DFT results

Compound; Space group; Case; experiment; Functional; Result
SrCr3O4; Pm-3n, No. 223; -; -; DFT-r2SCAN; "largest atom-resolved magnetic moment 2.82 μB; μ_0M 0.00 T; FM stabilisation energy against the most favourable competing order -316 meV per magnetic atom"
Ba2H3(OH); P21/m, No. 11; -; -; r2SCAN+rVV10; formation energy per atom -1.1 eV atom⁻¹
CsCuZrTe3; Cmcm, No. 63; -; -; DFT-r2SCAN; "ρ_calc 5.63 g cm⁻³; decomposition energy ΔE_d (compound minus competing phases) -28 meV/atom; E_coh per atom 3.83 eV atom⁻¹"
V2O5; P42/m, No. 84; -; V2O5 (Pmmn): band gap 2.06 eV (powder, diffuse reflectance); DD-RSH-CAM; bandgap calculated with the DD-RSH-CAM functional 3.79 eV
HfTiO4; P2/c; -; HfTiO4 (orthorhombic alpha-PbO2 type, disordered, Pbcn): formation enthalpy -2034 kJ/mol (powder, 298 K, oxide-melt solution calorimetry with tabulated oxide enthalpies); HSEsol; formation energy per atom -3.5 eV atom⁻¹
GaB4As5; I-4, No. 82; -; -; r2SCAN+rVV10; net magnetic moment μ 0.0 μ_B/atom
Zn4O(SeO4)3; F-43c, No. 219; -; -; derived from HSE06, and from the study of self-trapping (r2SCAN, with the carrier's self-interaction removed), with any spin-orbit correction; calculated energy gap, corrected for any spin-orbit coupling, minus the depth of the self-trapped hole (STH) state measured from the VBM 2.65 eV
PbZn11Te8Se4; P1, No. 1; -; -; r2SCAN+rVV10; net magnetic moment μ 0.0 μ_B/atom
RbSc3Ta2W2O16; C2/m, No. 12; -; -; DFT-HSE06; "calculated minimum vertical gap between the valence and conduction bands 4.50 eV; calculated band gap with SOC 4.46 eV; ρ_calc 5.23 g cm⁻³; decomposition energy ΔE_d (compound minus competing phases) 86 meV/atom"
Al8C3N4; Cm; neutral N vacancy, N-rich; -; DFT-r2SCAN; ΔE_f 5.2 eV
NaLa4In2N3; R-3m, No. 166; -; -; DFT-r2SCAN; net magnetic moment μ 0.0 μ_B/atom
LiIrIn2; Fm-3m; interstitial H; -; r2SCAN+rVV10; "binding energy for single-H insertion -0.44 eV; excess volume of the cell with one added H atom over the pristine cell 4.5 Å3; net cell magnetic moment change ΔM for one added H atom 0.00 μB"